Simulation summary

crystal & symmetry & case & method & computed band gap E_g [eV] & measured \\
\hline
Ga2Al4Zn2Fe & Amm2 & - & DFT-HSE06 & 0.00 & - \\
GaZn4Pt5 & P4/mmm & - & rev-vdW-DF2 & 0.00 & - \\
AuAsTe & Pca2_1 & sheet, number of layers: 2 & HSE06+D3 & 0.87 & - \\
MoBaF6 & - & (11-20) film, slab thickness of about 11 Å, indexed in the ordered cell, F atoms nearest the surface replaced with H & DFT-HSE06 & 1.19 & - \\
Pd2AgCo3Sb6 & R-3 & - & HSE12 & 0.00 & - \\
Al4CuIr5 (110) & P4/mmm & slab thickness = 6.3 Å & DFT-HSE06 & 0.00 & - \\
CoNbSi & P4/nmm & - & DFT-HSE06 & 0.00 & - \\
YHBrI & P-3m1 & sheet, 1 layer & rVV10 & 3.29 & - \\
Al7NiTi4 (001) & Immm & slab thickness = 18.0 Å & DFT-HSE06 & 0.00 & - \\
monoclinic Cu2SiS3 & Cc & - & DFT-r2SCAN & 1.61 & band gap 2.56 eV (powder) \\
Sr2Ca2SbBiO (100) & I4mm & slab thickness = 11.9 Å & DFT-HSE06 & 0.00 & - \\
Mo10CuRhAl4 & I-42m & - & optPBE-vdW & 0.00 & - \\